DFT results

formula	symmetry	system	expt.	method	remark	formation energy [eV/atom]
tetragonal Ca2TiMnO6	P4/mmm	-	-	GGA-PBE	not the ground state; doubtful: it includes the strain energy of another functional's geometry	-2.66
Ge2ScSbTe5	Cm	-	-	GGA-PBEsol	-	-0.37
tetragonal MgTiCo6C2	P4/mmm	-	-	GGA-PBEsol	-	-0.24
orthorhombic NaNiVO4	Cmcm	-	-	GGA-PBEsol	-	-1.77
β-Pb3P2O8	-	-	Pb3P2O8 (C2/c): formation enthalpy -2594 kJ/mol, or -2.068 eV/atom (298.15 K)	GGA-PBE	doubtful: it includes the strain energy of another functional's geometry	-1.83
monoclinic InGa3N2AsP	Cm	-	-	MACE-MPA-0 (machine-learned potential)	-	-0.16
orthorhombic FeZnSn8	C222	-	-	GGA-PBE	-	0.06
monoclinic ordered Sn0.6Ge0.1Si0.3	Cm	-	-	LAK	doubtful: it includes the strain energy of another functional's geometry	0.17
cubic InPb3	Fm-3m	-	-	PET-OMat-S (machine-learned potential)	-	0.01
orthorhombic RhCo2Ni2C2	Pbam	-	-	GGA-PBE	-	0.25
trigonal TiTa2NbCo8	P3m1	-	-	r²SCAN	doubtful: it includes the strain energy of another functional's geometry	-0.11
monoclinic ordered In0.5Sc0.5N	C2/m	-	-	PET-OMAD-S (machine-learned potential)	-	-0.92
CrB-type calcium monosilicide	-	-	formation enthalpy -0.514 eV per atom (give or take 0.023, at 298 K, from vapour pressures by Knudsen effusion)	WC	-	-0.64
wurtzite GaSb	P63mc	started as Cmc21	GaSb (F-43m): formation enthalpy -41.9 kJ/mol	PET-MAD-S 1.6 (machine-learned potential)	-	-0.23
W3MoS3Se5	P3m1	-	-	PBE+D3(BJ)	-	-0.72
SnGeS2	Pmn21	-	-	MACE-MPA-0 (machine-learned potential)	doubtful: it includes the strain energy of another functional's geometry	-0.34
trigonal Zr2MoN3	P-3m1	-	-	GGA-PBE	doubtful: it includes the strain energy of another functional's geometry	-1.38
cubic LiZn	Pm-3m	-	-	RPBE	-	-0.12
Cs2Ni3SnF12	R-3m	-	-	PBE+U	-	-2.67
In2SnO5	Pnma	-	-	GGA-PBEsol	-	-1.53
rhombohedral Mg2BiCl	R3m	-	-	GGA-PBE	-	-0.57
cubic PbTiO3	Pm-3m	-	PbTiO3 (P4mm): formation enthalpy -1191 kJ/mol (single crystal, 298 K, Knudsen effusion mass spectrometry with DSC heat capacities)	MS2	-	-2.34
hexagonal GaI3O9	P6_3	-	-	SevenNet-0 (machine-learned potential)	-	-0.69
tetragonal Gd4Cu5P7	I-42m	-	-	PBE+U	-	-0.80
Hf2TiMoN4	P4mm	-	-	GGA-PBE	-	-1.34
cubic Ba2ZrNbO6	Fm-3m	-	-	AM05	doubtful: it includes the strain energy of another functional's geometry	-3.02
monoclinic ordered Hf0.5Ti0.5O2	Pc	-	HfTiO4 (orthorhombic alpha-PbO2 type, disordered, Pbcn): formation enthalpy -2034 kJ/mol (powder, 298 K, oxide-melt solution calorimetry with tabulated oxide enthalpies)	GGA-PBEsol	-	-3.41
orthorhombic Ta2TiVC4	Pmmm	-	-	rVV10	doubtful: it includes the strain energy of another functional's geometry	-0.59
monoclinic AlTaO4 (aluminum tantalate)	Pc	-	-	GGA-PBEsol	-	-2.97
tetragonal TaWCo6	P4/mmm	-	-	GGA-PBEsol	-	-0.16
monoclinic TaVS5	Pm	-	-	r²SCAN	doubtful: it includes the strain energy of another functional's geometry	-0.60
monoclinic NiCuAl2	Cm	-	-	RPBE	doubtful: it includes the strain energy of another functional's geometry	-0.37